DFT results

Ba2SrFeO6 (space group Fm-3m); MS-PBEl; density of states within about 0.2 eV of the Fermi level 0.459 states/eV per atom; spin polarisation near the Fermi level -99.98 %; largest spin moment on one atom 2.373 μB
Li3BiS4 (space group I4/mmm); LDA; density of states within about 0.2 eV of the Fermi level 0.774 states/eV per atom
VAu (space group P4/mmm); rSCAN; density of states within about 0.2 eV of the Fermi level 1.234 states/eV per atom; mean Fermi velocity 3.488 10⁵ m/s
AlBa3GaSn2 (space group Imm2, No. 44); PBEsol; density of states within about 0.2 eV of the Fermi level 0.376 states/eV per atom; shear modulus (Hill average) 20.85 GPa; Young's modulus (Hill average) 51.97 GPa; Poisson's ratio (Hill average) 0.246; longitudinal speed of sound in a polycrystal 3.450 km/s; transverse speed of sound in a polycrystal 2.002 km/s
BaMn4P4Y (space group P4/mmm, No. 123); PBEsol+SOC; density of states within about 0.2 eV of the Fermi level 0.766 states/eV per atom; largest spin moment on one atom 1.302 μB; largest orbital moment on one atom, in size 0.013 μB
PdV5 (space group P4/mmm, No. 123); r2SCAN; density of states within about 0.2 eV of the Fermi level 1.013 states/eV per atom
Hf3P2Sc (space group P-4m2, No. 115); PBEsol; density of states within about 0.2 eV of the Fermi level 0.646 states/eV per atom
post-perovskite Fe2O3, -1.2% biaxial strain in the (010) plane; PBEsol; density of states within about 0.2 eV of the Fermi level 0.823 states/eV per atom; spin polarisation near the Fermi level -84.20 %; largest spin moment on one atom 3.701 μB; vs measured: unstrained Fe2O3 (α, corundum, R-3c): ordered moment 5 μB (for Fe)
L10 NiPt (space group P4/mmm), +4.5% shear strain between [001] and [100]; v2-sregTM; density of states within about 0.2 eV of the Fermi level 1.071 states/eV per atom; mean Fermi velocity 3.890 10⁵ m/s; spin polarisation near the Fermi level -54.23 %; largest spin moment on one atom 0.794 μB; vs measured: unstrained Ni0.5Pt0.5 (alloy, Fm-3m): ordered moment 0.28 μB (for Ni, magnetic diffuse neutron scattering)
Ge4Sc2Y (space group Immm, No. 71); PBEsol; density of states within about 0.2 eV of the Fermi level 0.370 states/eV per atom
C5Si2Ta2W (space group R3m, No. 160); PBEsol; density of states within about 0.2 eV of the Fermi level 0.385 states/eV per atom
NiRh2Ru7 (space group P3m1, No. 156), -4.5% biaxial strain in the (0001) plane, other dimensions held; optB86b-vdW; density of states within about 0.2 eV of the Fermi level 0.897 states/eV per atom
Co4CuTi5 (space group P4/mmm, No. 123); PBEsol; density of states within about 0.2 eV of the Fermi level 1.213 states/eV per atom; spin polarisation near the Fermi level 9.11 %; largest spin moment on one atom 0.546 μB
GeNi2Ru3Si4 (space group Amm2, No. 38); r2SCAN; density of states within about 0.2 eV of the Fermi level 0.231 states/eV per atom
CdFeHf2 (space group P4/mmm, No. 123); LDA; density of states within about 0.2 eV of the Fermi level 0.988 states/eV per atom; mean Fermi velocity 2.894 10⁵ m/s
Cd3GaLu4 (space group P4/mmm, No. 123); WC; density of states within about 0.2 eV of the Fermi level 0.693 states/eV per atom
Ag5Al2 (space group I4/mmm, No. 139), at 2.5 GPa; HSE06; density of states within about 0.2 eV of the Fermi level 0.204 states/eV per atom
Pt2Si3 (space group P-3m1, No. 164); SCAN; density of states within about 0.2 eV of the Fermi level 0.412 states/eV per atom
ordered PbMg0.5Zn0.5S2 (space group Pmmm, No. 47), on the lattice of Pb2MgZnSe4; BLYP; density of states within about 0.2 eV of the Fermi level 0.141 states/eV per atom
KNi2Se2 (space group I4/mmm, No. 139); r2SCAN; density of states within about 0.2 eV of the Fermi level 1.117 states/eV per atom
Np (space group Im-3m, No. 229); BEEF-vdW; density of states within about 0.2 eV of the Fermi level 3.724 states/eV per atom; mean Fermi velocity 2.641 10⁵ m/s; energy relative to the Pnma structure 416.0 meV/atom
Co3Cr (space group Pmmm, No. 47); r2SCAN; density of states within about 0.2 eV of the Fermi level 0.819 states/eV per atom; mean Fermi velocity 2.992 10⁵ m/s; spin polarisation near the Fermi level -8.35 %; largest spin moment on one atom 1.770 μB
Nb6NiBi2 (space group P-62m), on the lattice of Mn6NiBi2; HISS; density of states within about 0.2 eV of the Fermi level 0.561 states/eV per atom
ZrPd3Ge2Si2 (space group Pm), on the lattice of ZrCo3Ge2Si2; r2SCAN; density of states within about 0.2 eV of the Fermi level 0.282 states/eV per atom; shear modulus (Hill average) 49.99 GPa; Young's modulus (Hill average) 140.6 GPa; Poisson's ratio (Hill average) 0.406; longitudinal speed of sound in a polycrystal 5.835 km/s; transverse speed of sound in a polycrystal 2.319 km/s
Ba2NiPtRu2Ge4 (space group P-4m2), +0.75% biaxial strain in the (001) plane; r2SCAN; density of states within about 0.2 eV of the Fermi level 0.341 states/eV per atom; mean in-plane stress, positive in tension 0.949 GPa
Co6TaTi (space group I4mm, No. 107); LDA; density of states within about 0.2 eV of the Fermi level 1.287 states/eV per atom; spin polarisation near the Fermi level -33.30 %; largest spin moment on one atom 1.149 μB
LaSc2Si4 (space group Immm, No. 71), -1.5% biaxial strain in the (001) plane, other dimensions held; r2SCAN; density of states within about 0.2 eV of the Fermi level 0.403 states/eV per atom; energy relative to the unstrained cell 7.094 meV/atom; mean in-plane stress, positive in tension -3.898 GPa
Au5Sn (space group P2/m); PBEsol; density of states within about 0.2 eV of the Fermi level 0.319 states/eV per atom; shear modulus (Hill average) 18.49 GPa; Young's modulus (Hill average) 53.17 GPa; Poisson's ratio (Hill average) 0.438; longitudinal speed of sound in a polycrystal 3.134 km/s; transverse speed of sound in a polycrystal 1.041 km/s; vs measured: Au5Sn (R3): Young's modulus 76 GPa (nanoindentation); Au5Sn (R32): Poisson's ratio 0.4
SrPdCu4 (space group P-6m2), +1.5% biaxial strain in the (0001) plane; HSE12s; density of states within about 0.2 eV of the Fermi level 0.223 states/eV per atom
La3Pt2CuIn3 (space group P-62m); r2SCAN; density of states within about 0.2 eV of the Fermi level 0.566 states/eV per atom
NbSi2Zr (space group P-6m2, No. 187), at 5 GPa; HSE12; density of states within about 0.2 eV of the Fermi level 0.325 states/eV per atom; mean Fermi velocity 7.791 10⁵ m/s
NbWCN (space group P3m1), at 9 GPa; WC; density of states within about 0.2 eV of the Fermi level 0.445 states/eV per atom